Calculated properties

compound  symmetry  case  lab value  method  atomic volume [Å^3/atom]
GeSi3O8  P2/m  -1.2% uniaxial strain along [100]  -  PBE  8.5
fluorite-type nickel disilicide  -  -2.25% uniaxial deformation along [110]  unstrained NiSi2 (Fm-3m): volume 13.17 Å³/atom (diffraction)  PBE  13.4
MnS4Sc2  #227  +0.8% uniaxial deformation along [001]  unstrained MnS4Sc2 (Fd-3m): volume 21.30 Å³/atom (diffraction)  SevenNet-0 (machine-learned potential)  21.4
wurtzite beryllium telluride  -  -  -  GFN1-xTB (tight binding)  21.4